{"formula": "hcp germanium(0001)", "case": "10.0 Å film", "experiment": "Ge (Fd-3m): surface energy 1.06 J/m² ({111} implied)", "xc": "DFT-r2SCAN", "surface energy [J/m2]": 0.24}
{"formula": "Sr3Ca3Nb2O8", "sg": "Fmmm", "xc": "DFT-PBEsol", "density [g/cm³]": 5.324, "mean distance to the nearest neighbour [Å]": 2.360, "lattice constant a [Å]": 9.533, "lattice constant b [Å]": 9.545, "lattice constant c [Å]": 9.555, "mean distance from Ca to its 6 nearest neighbours [Å]": 2.365}
{"formula": "W3S5Se", "sg": "Cm", "xc": "PBE+D3(BJ)", "energy of formation [eV/atom]": -0.90}
{"formula": "Zn2Cl3Br", "sg": "P3m1", "xc": "PBE+D3(BJ)", "volume [Å³/atom]": 22.3}
{"formula": "Se", "sg": "P3121", "case": "neutral Li interstitial, 27-atom cell, from the pure elements", "xc": "PBE+D3(BJ)", "defect formation energy [eV]": -0.57}
{"formula": "body-centered cubic rubidium", "case": "barium on a lattice site (Ba(Rb)), 1 in 32", "xc": "DFT-r2SCAN", "density of states within about 0.4 eV of the Fermi level [states/eV per atom]": 0.923}
{"formula": "CdBiO2Cl", "sg": "P21/m", "case": "two-dimensional (2D) nanosheet, 2 layers", "xc": "HSE06@PBE", "calculated smallest direct gap [eV]": 4.108}
{"formula": "Ag3In", "case": "(10-10)-cut slab, about 8 Å thick", "xc": "DFT-PBEsol", "work function [eV]": 4.31}
{"formula": "GaB5Sb6", "sg": "Cm", "xc": "DFT-r2SCAN", "volume [Å³/atom]": 19.6}
{"formula": "Sc5GaN6", "sg": "C2/m", "case": "magnesium on the scandium site (Mg(Sc)) (site 1 of 3), 1 in 10", "xc": "DFT-PBEsol", "substitution energy [eV]": 3.47}
{"formula": "Ta2GaAl(110)", "sg": "Pmmm", "case": "11.6 Å film", "xc": "DFT-r2SCAN", "work function [eV]": 4.68}
{"formula": "TaSe2", "sg": "C2/m", "xc": "AM05", "density of states within about 0.2 eV of the Fermi level [states/eV per atom]": 0.417}
{"formula": "W2Ta(10-10)", "sg": "P-3m1", "case": "15.8 Å film", "xc": "LDA (VWN)", "density of states within about 0.2 eV of the Fermi level [states/eV per atom]": 0.702}
{"formula": "Ti2NbN3", "sg": "P-1", "case": "neutral missing niobium atom (v(Nb)), 24-atom cell", "xc": "WC", "density of states within about 0.4 eV of the Fermi level [states/eV per atom]": 0.368}
{"formula": "TaMo", "case": "(010) film, about 14 Å thick ({110} on the underlying cubic axes), with Nb for the outermost Ta", "xc": "DFT-PBEsol", "work function [eV]": 4.64}
{"formula": "TaRe", "sg": "Cmmm", "case": "Nb substituting for Ta, 1 in 16", "xc": "DFT-PBEsol", "density of states within about 0.4 eV of the Fermi level [states/eV per atom]": 0.523}
{"formula": "TaSiC2", "sg": "P3m1", "case": "arsenic on the carbon site (As(C)) (next to 3 Si and 1 Ta), 12.5% As", "xc": "DFT-PBEsol", "density of states within about 0.4 eV of the Fermi level [states/eV per atom]": 0.297}
{"formula": "Mg6Zn2BN", "sg": "P4/mmm, no. 123", "case": "neutral B-on-Zn antisite, 40-atom simulation cell", "xc": "r2SCAN+rVV10", "density of states within about 0.4 eV of the Fermi level [states/eV per atom]": 0.294}
{"formula": "zinc-blende CdS", "sg": "F-43m", "case": "(110) surface, 16.8 Å film", "experiment": "CdS (P63mc): electron affinity 4.5 eV (approximate value)", "xc": "DFT-PBE", "electron affinity [eV]": 4.63}
{"formula": "BC8 tin(110)", "case": "5.6 Å film, hydrogen-capped", "xc": "DFT-PBEsol", "electron affinity [eV]": 3.84}
{"formula": "α-molybdenum trioxide", "sg": "Pnma", "case": "two-dimensional (2D) nanosheet, 2 layers", "experiment": "bulk MoO3 (Pnma): band gap 2.8 eV (powder, diffuse reflectance)", "xc": "HSE06@PBE", "calculated band gap [eV]": 3.26}
{"formula": "C49-titanium disilicide", "case": "antimony on the silicon site (Sb(Si)) (12-fold site), 5% Sb", "xc": "DFT-r2SCAN", "density of states within about 0.4 eV of the Fermi level [states/eV per atom]": 0.320}
{"formula": "SiGe", "sg": "P3m1", "xc": "PET-MAD-S 1.6 (machine-learned potential)", "volume [Å³/atom]": 21.4}
{"formula": "MnCoFe4O8", "sg": "F-43m", "xc": "DFT-PBEsol", "remark": "doubtful", "energy of formation [eV/atom]": -1.25}
{"formula": "Sr4Zr3SnO12", "sg": "P4/m", "xc": "DFT-PBEsol", "remark": "doubtful: it includes the strain energy of another functional's geometry", "energy of formation [eV/atom]": -3.23}
{"formula": "GeBi2Te4", "sg": "R3m", "case": "two-dimensional (2D) nanosheet, 2 layers", "experiment": "bulk GeBi2Te4 (R-3m): band gap 0.2 eV (0 K)", "xc": "r2SCAN+rVV10", "remark": "doubtful: so small a gap may close between the k-points", "calculated band gap [eV]": 0.04}
{"formula": "Bi4S3Te3", "sg": "Cm", "case": "two-dimensional (2D) nanosheet, 1 layer", "xc": "PBE+D3(BJ)", "mean distance to the nearest neighbour [Å]": 2.907, "height between the outermost atoms [Å]": 7.336, "lattice constant a [Å]": 4.167, "lattice constant b [Å]": 7.194}
{"formula": "chalcopyrite MgSiAs2", "sg": "I-42d", "case": "neutral Li interstitial, 32-atom cell", "experiment": "undoped MgSiAs2 (I-42d): optical gap 1.83 eV (at an unstated temperature)", "xc": "PBE+D4", "calculated widest gap near the Fermi level [eV]": 1.273, "calculated gap between filled and empty levels [eV]": 0.000}
{"formula": "MgZnO2(11-20)", "sg": "R3m", "case": "4.8 Å film", "xc": "DFT-r2SCAN", "ionization energy [eV]": 5.58}
{"formula": "hcp cadmium(0001)", "case": "13.2 Å film", "xc": "DFT-PBE", "remark": "doubtful", "density of states within about 0.2 eV of the Fermi level [states/eV per atom]": 0.256}
{"formula": "MnBi2Te4", "sg": "R-3m", "case": "two-dimensional (2D) nanosheet, 2 layers", "xc": "PBE+D3(BJ)", "remark": "not the ground state", "mean distance to the nearest neighbour [Å]": 2.970, "height between the outermost atoms [Å]": 24.31, "mean spacing of the layers [Å]": 13.49}
{"formula": "PbGe7", "sg": "Pmm2", "case": "arsenic on the germanium site (As(Ge)) (site 4 of 5), 1 in 28", "xc": "DFT-PBEsol", "substitution energy [eV]": 0.20}